r²SCAN+rVV10 gives Sc2TiAuC (P4/mmm) (at 4 GPa) a V/N of 16.1 Å³/atom.
DFT-PBEsol gives yttrium scandium platinum silicide (Y₃Sc₃PtSi₂) (P6̄2m) a V/N of 22.0 Å³/atom.
WC predicts that LaCu₂Al intermetallic (P6₃/mmc) has a V/N of 19.2 Å³/atom.
DFT-PBEsol predicts that Si (C2/m) (at 1 GPa) has a V/N of 20.6 Å³/atom. Measurements on Si (Fd-3m) at ambient pressure find a volume of 20.02 Å³/atom (diffraction).
DFT-PBEsol gives Ba₃ZnN₂O (P4/mmm) a V/N of 21.4 Å³/atom.
PET-MAD-S 1.6 (machine-learned potential) gives Cu2In (Cmcm) (at 4 GPa) a V/N of 14.3 Å³/atom.
AM05 predicts that BaSbAs (P3m1) has a V/N of 31.6 Å³/atom.
r²SCAN+SOC predicts that AcLaTl₂Se₂S₂ (P2/m) has a V/N of 31.9 Å³/atom.
DFT (r2SCAN) gives Sr₃SiO₅ (P4̄3m) a V/N of 15.9 Å³/atom. Measurements on Sr3SiO5 (P4/ncc) find a volume of 14.45 Å³/atom (diffraction).
DFT (LDA) predicts that CdPd₂Cu intermetallic (Fm3̄m) has a V/N of 14.3 Å³/atom.
DFT-PBEsol predicts that Cs₂Cd₂SPo₂ (C2/m) (uniaxial strain ε = +2% along [001]) has a V/N of 38.3 Å³/atom.
SevenNet-0 (machine-learned potential) predicts that 2H-SiC (uniaxial strain ε = -3% along [0001]) has a V/N of 10.3 Å³/atom. Experiment gives unstrained SiC (P63mc) a volume of 10.34 Å³/atom (diffraction).
EAM (force field) gives Ta₂CoAl₃ intermetallic (R3̄m) (at 2.5 GPa) (remark: doubtful: it relaxed to a cell whose proportions differ from the given one's by over 8%) a V/N of 15.7 Å³/atom.
DFT (LDA) predicts that tin telluride (SnTe) (Cmc2₁) has a V/N of 30.4 Å³/atom. In the lab, SnTe (Fm-3m) shows a volume of 31.45 Å³/atom (diffraction).
DFT (r2SCAN) predicts that lead oxide (PbO₂) (Pnnm) (at 1.5 GPa) has a V/N of 14.0 Å³/atom. As measured, PbO2 (P42/mnm) at ambient pressure has a volume of 13.88 Å³/atom (diffraction).
DFT (r2SCAN) gives Ba₃P₂O₂Se₆ (P3̄m1) (under biaxial strain of +1.5% in the (0001) plane) a V/N of 28.8 Å³/atom.